crystal  symmetry  case  theory  average volume per atom [Å3/atom]  experimental value
GaAlIn2PAs3  Pmm2  -  WC  24.7  -
FrPdH  Cmcm  -  PBEsol  26.1  -
Nb5W3  R32  -  r2SCAN  17.6  -
RbNa2TeH  P4/mmm  -  MACE-MPA-0 (machine-learned potential)  26.2  -
SrAsH  P21/m  -  rVV10+SOC  22.5  -
Mg2CdZnSe4  P-4m2  -  LDA  25.2  -
Sc2S2Se  Immm  -  PET-MAD-S 1.6 (machine-learned potential)  22.9  -
Sc2AsSe  P4/mmm  -  TPSS  20.4  -
hexagonal diamond Si  -  +1.5% biaxial strain parallel to (0001)  EDIP (force field)  20.5  unstrained Si (Fd-3m): volume = 20.02 Å³/atom (298 K, diffraction)
Mg3Hg2SSe4  R3m  -  r2SCAN  26.8  -
Fe2Co  P-3m1  -3% biaxial strain parallel to (0001)  PET-OMat-S (machine-learned potential)  11.0  -
CaZn2SiAs  I4mm  -  r2SCAN  19.1  -